| compound | space group | system | experiment | method | average volume per atom [A^3/atom] |
|---|---|---|---|---|---|
| Fe3Ni5 | #25 | - | - | PBE | 11.3 |
| GaB2N3 | #44 | biaxially strained by +0.8% in the (001) plane | - | PBEsol | 7.5 |
| Rh3PtNi2Al6 | #99 | - | - | AM05 | 12.9 |
| Sn4S3Se5 | #8 | biaxially strained by +1% in the (100) plane | - | PBE+D3(BJ) | 24.7 |
| SbBP2 | #115 | - | - | LDA | 17.3 |
| PdNiGeSi | #6 | at 6 GPa | - | r2SCAN | 13.6 |
| BiAs | #160 | - | - | PBE | 28.8 |
| Rb2KAsF6 | #225 | - | - | PBEsol | 18.7 |
| Ga3Te2S | #156 | ordering with P3m1 symmetry, 33% of pairs unlike | - | r2SCAN | 22.7 |
| Cd3ZnS2Se2 | #6 | ε_[010] = +0.75%, uniaxial | - | Stillinger-Weber (force field) | 25.0 |
| Lu2CoGa8 | #123 | - | - | PET-OMat-S (machine-learned potential) | 17.7 |
| Hf4S7Se | R3m | - | - | PET-OMAD-S (machine-learned potential) | 22.4 |
| Sm3Ni4Si4 | #217 | - | - | PBE | 17.2 |
| BaCoSnTe4 | #82 | - | - | PBE | 36.1 |
| TaSbO5 | I4mm | - | - | MACE-MPA-0 (machine-learned potential) | 19.0 |
| Ba2ZrTiO6 | #123 | biaxially strained by +1.5% in the (001) plane | - | rigid-ion Morse (force field) | 14.1 |
| In3PAs2 | #156 | - | - | PET-MAD-S 1.6+D3(BJ) (machine-learned potential) | 27.1 |
| rock-salt InSe | #225 | - | - | LDA | 23.9 |
| Li2MgTl | #225 | - | volume = 19.68 Å³/atom (diffraction) | PBEsol | 18.6 |
| SiGe | #187 | biaxially strained by -0.5% in the (10-10) plane | - | LDA | 20.4 |
| Cu3AsP2Cl2 | #42 | at 4.5 GPa | - | PBE | 19.1 |
| TaTiW2 | #47 | - | - | r2SCAN | 16.5 |
| NaLiTiCoO4 | #8 | - | - | SevenNet-l3i5 (machine-learned potential) | 10.4 |
| HgZnSSe | #156 | - | - | PBEsol | 23.8 |